Calculated properties

crystal  space group  case  experiment  method  mean atomic volume [Å3/atom]
V2SSeTe2  P3m1  -  -  BEEF-vdW  23.8
Ga2Al4N3As3  Cm  +0.8% uniaxial strain along [100]  -  DFT (LDA)  15.7
vanadium ruthenium boride (VRu3B)  Pm-3m  -  -  r²SCAN+rVV10  12.7
Si2Ge3C  Imm2  +0.5% equibiaxial strain in (001)  -  DFT-HSE06  17.9
ZnSiN2  R-3m  +1.5% uniaxial strain along [0001]  -  DFT-r2SCAN  8.7
CsRbCdZn2O4  Cm  -  -  DFT (LDA)  15.8
In2AlGa2P4As  Cm  -  -  DFT-PBEsol  22.6
scheelite ScVO4  -  +2% equibiaxial strain in (110)  unstrained ScVO4 (I41/amd): volume 11.72 Å³/atom (diffraction)  DFT-PBEsol  10.4
B3 BeTe  -  -  -  MS1  22.5
In3GaP4  P-43m  -  -  BEEF-vdW  25.2
Na2HgSiS2Se2  Fmm2  -  -  DFT-PBEsol  25.9
Na4Hg4Te3Se  Cm  -  -  DFT-PBEsol  30.5
Pb3SiO8  Cmmm  -  -  PET-OMAD-S (machine-learned potential)  12.4
Au-Cu-Co-Sn compound AuCuCoSn  P3m1  at 5 GPa  -  DFT-PBEsol  16.0
zinc lanthanum nickel arsenide (ZnLaNi2As2)  P-3m1  -  -  DFT-r2SCAN  16.8
MgPdZn2  I4/mmm  -  -  PET-MAD-S 1.6 (machine-learned potential)  14.8